Calculated properties

K3LiPb4 (space group Cmcm) / hybrid DFT (HSE06) / calculated band gap 0.3 eV
SrY2F8 (space group C2/m) / G0W0 with spin-orbit coupling / calculated band gap 11.5 eV
NiH (space group Fm-3m) / DFT (r2SCAN) / calculated band gap 0.0 eV
Mn2Co3Si (space group Cmmm) / DFT (r2SCAN) / calculated band gap 0.0 eV
monoclinic perovskite BiScO3 / hybrid DFT (HSE06) / calculated band gap 3.8 eV
BaSF (space group Cmce) / hybrid DFT (HSE06) / calculated band gap 2.9 eV; vs experimental value: BaSF (C2/m): band gap = 2.7 eV (optical reflectance)
monoclinic K2AgF4 / hybrid DFT (HSE06) / calculated band gap 2.4 eV
La2Au17 (space group R-3m) / DFT (r2SCAN) / calculated band gap 0.0 eV
PKU-5 (Al4B6O15) / hybrid DFT (HSE06) / calculated band gap 7.8 eV
Mg2SnGeN4 (space group I-42m) / hybrid DFT (HSE06) / calculated band gap 2.5 eV
Hf2CSb (space group P63/mmc) / HSE06 with spin-orbit coupling / calculated band gap 0.0 eV
Ni(NH3)2C2O4 (space group C2/c) / hybrid DFT (HSE06) / calculated band gap 4.2 eV
LiZn2GaSe4 (space group I-42m) / DFT (r2SCAN) / calculated band gap 2.2 eV
Li3OCl (space group Pm-3m) / DFT (r2SCAN) / calculated band gap 5.6 eV
BaMg2P2 (space group P-3m1) / hybrid DFT (HSE06) / calculated band gap 1.8 eV
Mo3Si4 (space group I4/mmm) / DFT (r2SCAN) / calculated band gap 0.0 eV
MgZn3O4 (space group I4/mmm) / hybrid DFT (HSE06) / calculated band gap 3.1 eV; vs experimental value: Mg0.25Zn0.75O (alloy, wurtzite, P63mc): band gap = 3.8 eV (film, 300 K, optical absorption)
CuAlGeTe4 (space group I-4) / r2SCANh / calculated band gap 1.0 eV
Ca5Al9 (space group R-3m) / r2SCAN+rVV10 / calculated band gap 0.0 eV
HfVO4 (space group P2/c) / DFT (r2SCAN) / calculated band gap 0.7 eV
Li4Ca(BO3)2 (space group Pnnm) / hybrid DFT (HSE06) / calculated band gap 6.7 eV
CuAl3As2Se2 (space group P-4m2) / DD-RSH-CAM with spin-orbit coupling / calculated band gap 2.4 eV
ZnInAsSe (space group R3m) / hybrid DFT (HSE06) / calculated band gap 1.0 eV
SbAsSe3 (space group P21/c) / hybrid DFT (HSE06) / calculated band gap 1.7 eV